ordered Sn₀.₄Ge₀.₃Si₀.₃ (Imm2) (-0.75% uniaxial deformation along [001]) was studied in GFN1-xTB (tight binding), where its atomic volume equals 26.7 Å³/atom. Al2TaNbO8 (Cm) (-1% biaxial strain in the (001) plane) was studied in DFT-PBE, where its atomic volume equals 12.2 Å³/atom. Within MACE-MPA-0 (machine-learned potential), Mg₂TiGeO₆ (R3) (ε_biax = +1% in the (0001) plane) is found to have an atomic volume of 10.5 Å³/atom. zinc monoxide (P4₂/mmc) was studied in DFT-PBE, where its atomic volume equals 12.5 Å³/atom. Experimentally, ZnO (P63mc) has a volume of 11.90 Å³/atom (298 K, diffraction). ordered GeS₀.₅Se₀.₅ (Pmn2₁) (-1% uniaxial deformation along [100]) was studied in rev-vdW-DF2, where its atomic volume equals 22.3 Å³/atom. Within PET-OMat-S (machine-learned potential), Zn2STe (R3m) is found to have an atomic volume of 24.8 Å³/atom. ordered Ba₀.₅Ca₀.₅F₂ (R-3m) was studied in PET-MAD-S 1.6 (machine-learned potential), where its atomic volume equals 16.6 Å³/atom. Within PET-OMAD-S (machine-learned potential), Ti₃Mo₃C₂N₄ (P-3m1) is found to have an atomic volume of 9.9 Å³/atom.